DFT results

monoclinic W$_{4}$S$_{3}$Se$_{5}$ in Pm, (001) biaxial strain, ε = +0.8% | r²SCAN+D3(BJ) | calculated smallest direct gap 1.442 eV
MgCdS2 in P3m1, +1% biaxial strain in the (10-10) plane | HSE06 | calculated smallest direct gap 2.927 eV | hole mass (harmonic mean over directions) 0.597 m_e | energy relative to the unstrained cell 1.269 meV/atom | mean in-plane stress, positive in tension 0.844 GPa
RhSrNaF6 in P312, +0.8% (0001) biaxial strain | AM05 | calculated smallest direct gap 2.031 eV
tetragonal Pb$_{3}$In$_{2}$O$_{6}$ in I4/mmm | HSE06 | calculated smallest direct gap 2.235 eV | median energy of the optical transitions 6.432 eV
SiO2 in P21 | HSE06 | calculated smallest direct gap 7.454 eV [measured: SiO2 (P42/mnm): optical gap 8.75 eV (single crystal, 290 K, optical absorption threshold)]
trigonal HfMo$_{2}$Se$_{8}$ in P-3m1 | HSE03+SOC | calculated smallest direct gap 0.669 eV | hole mass (harmonic mean over directions) 0.487 m_e
hexagonal CdZnSSe in P6$_{3}$mc | HSE06 | calculated smallest direct gap 2.244 eV [measured: Cd0.5Zn0.5S0.5Se0.5 (wurtzite, P63mc): band gap 2.45 eV (film, 300 K, optical transmission)]
rhombohedral Cd$_{3}$Zn$_{2}$SSe$_{4}$ in R3m | HSE06 | calculated smallest direct gap 1.659 eV
monoclinic Ca$_{5}$S$_{4}$Se in C2/m, shear strain of +2.25% between the [001] and [010] directions | HSE06 | calculated smallest direct gap 3.747 eV | energy relative to the unstrained cell 1.741 meV/atom | shear stress 1.038 GPa
rhombohedral HgCdSTe in R3m, (0001) biaxial strain, ε = -1% | M08-SO | calculated smallest direct gap 1.534 eV
tetragonal Ag$_{3}$CuS$_{2}$ in I4$_{1}$/a | LAK | calculated smallest direct gap 1.635 eV [measured: Ag3CuS2 (jalpaite, I41/amd): optical gap 1.05 eV (optical reflectance)]
orthorhombic K$_{4}$Cu$_{2}$AsSb in Amm2, uniaxially strained by -3% along [100], zero transverse strain | LDA | calculated smallest direct gap 1.159 eV
ZrSiC2 in P3m1 | r²SCAN | calculated smallest direct gap 0.599 eV
tetragonal LiBa$_{4}$TaNb$_{2}$O$_{12}$ in I4/mmm | vdW-DF-C09 | calculated smallest direct gap 2.711 eV
alpha-NbO$_{2}$ in I4$_{1}$/a, under 3 GPa pressure | HSE06 | calculated smallest direct gap 1.610 eV
monoclinic CdSn$_{2}$O$_{2}$I$_{2}$ in C2/m, keeping the CdSn$_{2}$O$_{2}$Br$_{2}$ lattice | DD-r²SCANH | calculated smallest direct gap 2.497 eV
C22H12S2 in P1 | HSE06+D3(BJ) | calculated smallest direct gap 1.797 eV | hole mass (harmonic mean over directions) 1.948 m_e
Ba3SrGe2O6 in P-3m1 | rSCAN | calculated smallest direct gap 2.654 eV
trigonal BaSrIn$_{4}$O$_{8}$ in P-31m | DD-r²SCANH | calculated smallest direct gap 3.700 eV
CdO in P63mc | r²SCAN0 | calculated smallest direct gap 1.873 eV [measured: CdO (Fm-3m): smallest direct gap 2.3 eV (approximate)]
orthorhombic Ba$_{4}$AgAuO$_{6}$ in Cmcm, under 20 GPa pressure | HSE06 | calculated smallest direct gap 2.839 eV
trigonal Ba$_{3}$P$_{2}$O$_{2}$Se$_{6}$ in P-3m1 | evGW0@r²SCAN | calculated smallest direct gap 2.796 eV
rhombohedral PtN$_{2}$O$_{2}$ in R-3m, uniaxially strained by +2.4% along [1-100], zero transverse strain | r²SCAN+D3(BJ) | calculated smallest direct gap 2.330 eV
α-cristobalite GeO$_{2}$ in P4$_{1}$2$_{1}$2 | evGW0@r²SCAN | calculated smallest direct gap 6.796 eV [measured: GeO2 (rutile, P42/mnm): optical gap 5.35 eV (direct-allowed transition)]
tetragonal Sr$_{4}$Zr$_{3}$O$_{10}$ in I4/mmm, -1% strain applied along the [110] axis | HSE06 | calculated smallest direct gap 5.123 eV
Ba2PbZr3O9 in C2, +1.2% biaxial strain in the (100) plane | r²SCAN | calculated smallest direct gap 4.098 eV
valentinite (Sb$_{2}$O$_{3}$) | HSE06@PBE | calculated smallest direct gap 2.844 eV [measured: band gap 3.32 eV (powder, UV-Vis diffuse reflectance)]
monoclinic P$_{2}$OS$_{2}$ in C2/m | GW (G₀W₀@PBEsol) | calculated smallest direct gap 1.947 eV
hexagonal KSrGeO$_{3}$F in P-6m2 | LAK | calculated smallest direct gap 3.012 eV
trigonal Ca$_{2}$CdO$_{3}$ in P-3m1, keeping the Ca$_{2}$MgO$_{3}$ lattice | r²SCAN | calculated smallest direct gap 3.796 eV
orthorhombic C$_{4}$H$_{12}$Si in Pnma | DD-r²SCANH | calculated smallest direct gap 9.560 eV
orthorhombic SnSi$_{4}$ in Imm2 | MGGAC | calculated smallest direct gap 1.041 eV